DFT-PBE predicts that As3 I1 Zn2 (C2/c, no. 15) (uniaxially strained by +1.5% along [010], zero transverse strain) has an elastic strain energy of 1.088 meV per atom and a uniaxial stress (tension positive) of 1.095 GPa. DFT-PBEsol gives Co3 Cu3 Pt2 (P4mm, no. 99) an electronic DOS in a window of about ±0.2 eV centered on the Fermi energy of 0.893 states/eV per atom, a spin polarization P close to the Fermi level of -54.04 % and a largest on-site spin moment of 1.715 Bohr magnetons. PBE+D3(BJ) gives WMoSe4 (Pmmn) (+0.5% uniaxial strain along [010]) a calculated band gap Eg of 0.8 eV. Experimentally, Mo0.5W0.5Se2 (monolayer, P63/mmc) has an optical gap of 1.65 eV (monolayer, 12 K, photoluminescence). PET-MAD-S 1.6 (machine-learned potential) gives Pt2 S1 Se3 (P2/m, no. 10) (remark: doubtful: it includes the strain energy of another functional's geometry) a ΔE relative to the P21/m configuration of 2.184 meV per atom. r2SCAN+rVV10 gives Mo3 Te8 W1 (Pmm2, no. 25) a formation energy from the elements of -0.2 eV per atom. DFT-PBEsol predicts that Ba2ScTaO6 (P4/mmm) (remark: doubtful) has an average electron effective mass of 0.43 m0. rigid-ion Morse (force field) gives Ge1 O4 Zr1 (Cmmm, no. 65) an average volume per atom of 11 Å^3/atom. When Ge1 O4 Zr1 (I41/a) is measured, the volume is 10.41 Å³/atom (diffraction). r2SCAN+D3(BJ)-ATM gives Ga3 In1 Se2 Te2 (P3m1, no. 156) ([0001] axis strained uniaxially by -2%) an average volume per atom of 28 Å^3/atom.